Calculations on InGa2N3 in P-3m1 with DFT-PBE (remark: doubtful: the gap is so narrow that the bands may be inverted) yield a conduction-band effective mass of 0.21 m_e. With DFT-PBEsol, we obtain for CrVO4-type PVO4 an average DOS within approximately ±0.4 eV of the Fermi level of 0.456 states/eV per atom, a spin polarization near the Fermi level of 99.97 % and a maximum spin magnetic moment on a single atom of 1.869 Bohr magnetons. Measurements on PVO4 (Cmcm) find an ordered moment of 0.8 μB (for V, 2 K, neutron powder diffraction). With DFT-PBEsol, we obtain for Sc3Ta2 in P3m1 a computed band gap of 0.00 eV. With rev-vdW-DF2, we obtain for AgHf2 in I4/mmm (under 1.5 GPa pressure) a volume per atom of 20.2 Å³/atom. Calculations on rutile tungsten dioxide in P42/mnm with DFT-PBEsol (remark: doubtful: it includes the strain energy of another functional's geometry) yield a formation energy of -1.94 eV atom⁻¹. When WO2 (P21/c) is measured, the formation enthalpy is -563 kJ/mol (298 K). With DFT-PBE, we obtain for GeTiO4 in Cmmm a calculated density of 4.974 g/cm³, an average nearest-neighbor distance of 1.931 angstrom, an a-axis lattice constant of 6.477 angstrom, a b of 6.510 angstrom, a lattice constant c of 2.922 angstrom and a mean Ti-site bond distance (CN = 6) of 1.969 angstrom. Calculations on NaAuO in P4/mmm with SevenNet-l3i5 (machine-learned potential) yield an arithmetic mean of the Voigt and Reuss shear moduli of 26.62 GPa, a Young's modulus (Voigt–Reuss–Hill average) of 68.38 GPa, a C11 of 52.53 GPa, a C12 of 28.81 GPa, a C13 of 27.09 GPa and a C33 of 320.0 GPa. Calculations on zinc oxide in P63mc with HSE06@PBE yield a computed band gap of 2.47 eV. When ZnO (phase not stated) is measured, the band gap is 3.37 eV (intrinsic ZnO). Calculations on lithium oxychloride in Pm-3m (ε_biax = +1.5% in the (111) plane) with GW (G0W0 from PBE) yield a computed band gap of 7.09 eV. Calculations on bismuth scandate in Pnma (uniaxial strain ∥ [100]: +1.5%) with SevenNet-l3i5 (machine-learned potential) yield a volume per atom of 13.4 Å³/atom. Measurements on unstrained BiScO3 (C2) find a volume of 13.73 Å³/atom (diffraction). With DFT-r2SCAN, we obtain for Pt3Fe2Mn in P2/m (remark: doubtful: it includes the strain energy of another functional's geometry) a formation energy of -0.43 eV atom⁻¹. With DFT-PBEsol, we obtain for PtCoSi4 in I41/amd a calculated density of 7.200 g/cm³, an average nearest-neighbor distance of 2.343 angstrom, an a-axis lattice constant of 5.620 angstrom, a lattice constant c of 10.70 angstrom and a mean Pt-site bond distance (CN = 8) of 2.480 angstrom. Calculations on Sc4In3AlN8 in Pm with mBJ yield a conduction-band effective mass of 0.61 m_e. Calculations on AuK2SbCl6 in Fm-3m with DFT-PBEsol yield a volume per atom of 28.8 Å³/atom. Calculations on AlGa3N4 in P3m1 (uniaxial strain ∥ [0001]: -1%) with DFT-PBE yield a min. optical phonon freq. at Γ (imag. as negative) of 109.1 cm⁻¹, a mean high-frequency relative permittivity of 5.500, a directionally averaged long-wavelength refractive index of 2.345 and an optical anisotropy Δn (n_e − n_o) of 0.023. Calculations on WNbSe4 in C2/m (ε_biax = -1% in the (100) plane) with GFN1-xTB (tight binding) yield an average DOS within approximately ±0.4 eV of the Fermi level of 0.644 states/eV per atom. With PBE+D3, we obtain for BaSnO3 in R32 (remark: doubtful) a harmonic average of the effective mass of holes over crystal directions of 2.416 m_e. Calculations on Ga4InYN6 in Cm (ε_biax = +1.2% in the (010) plane) with DFT-PBE yield a computed band gap of 1.34 eV. With DFT (LDA), we obtain for aluminum in Fm-3m a bulk modulus B_0 of 84 GPa. As measured, Al (Fm-3m) has a bulk modulus of 75 GPa (pure, soft). Calculations on Nb2TaC3 in R32 (uniaxial strain ∥ [0001]: +1.5%) with DFT-PBE yield a computed band gap of 0.00 eV. Calculations on B1 indium nitride (lattice parameters set to ZrN values) with DFT-PBEsol yield a computed band gap of 0.51 eV. In experiments on InN (phase not stated), the band gap is 0.7 eV (298 K, low doping, approximate). Calculations on Ta6O in C2/m (ε_biax = -3% in the (001) plane) with DFT-PBE yield an average DOS within approximately ±0.2 eV of the Fermi level of 0.513 states/eV per atom. Calculations on SnSi4C5 in P3m1 (+1.5% biaxial strain in the (0001) plane, other dimensions held) with DFT-PBEsol yield a harmonic average of the effective mass of holes over crystal directions of 0.599 m_e, a ΔE vs. the undeformed cell of 7.817 meV atom⁻¹ and a half-trace of the in-plane stress tensor (compression negative) of 7.303 GPa. Calculations on Y4Ga3BN8 in Pm with PET-OMat-S (machine-learned potential) (remark: without LO-TO splitting) yield a highest phonon wavenumber at q = 0 (without LO–TO splitting) of 1607 cm⁻¹. With HSEsol, we obtain for Ge3Si in P-4m2 (ε_biax = -1% in the (100) plane) a computed minimum direct energy gap of 1.011 eV. Calculations on Hf4TiCN4 in R3m with SevenNet-l3i5 (machine-learned potential) yield a C44 of 145.8 GPa, a Voigt-Reuss-Hill Poisson ratio ν_VRH of 0.277, a longitudinal acoustic velocity (polycrystalline average) of 5.855 km/s, a v_t (polycrystal) of 3.251 km/s and a Debye temperature from elastic constants of 478.2 K. Experimentally, Hf4TiCN4 (alloy, Fm-3m) has a Poisson's ratio of 0.25 (sound velocity). Calculations on Ga3InTe4 in P3m1 with r2SCAN+D3(BJ) yield a conduction-band effective mass of 0.32 m_e. Calculations on cubic ceria with DFT-PBEsol yield a computed minimum direct energy gap of 1.989 eV. Experiment gives it a smallest direct gap of 3.27 eV (cubic fluorite, powder, UV-vis absorption). With MACE-MPA-0 (machine-learned potential), we obtain for RhAl3 in Pm-3m a volume per atom of 14.4 Å³/atom. With DFT-PBEsol, we obtain for Mg2SSe in P4/mmm (uniaxial strain ∥ [110]: -1.5%) (remark: without LO-TO splitting) a highest phonon wavenumber at q = 0 (without LO–TO splitting) of 274 cm⁻¹. With SevenNet-0 (machine-learned potential), we obtain for PtWGe in P-62m (remark: without LO-TO splitting) a highest phonon wavenumber at q = 0 (without LO–TO splitting) of 247 cm⁻¹. Calculations on ScAlN2 in P3m1 with MACE-MPA-0+D3(BJ) (machine-learned potential) yield a formation energy of -1.60 eV atom⁻¹.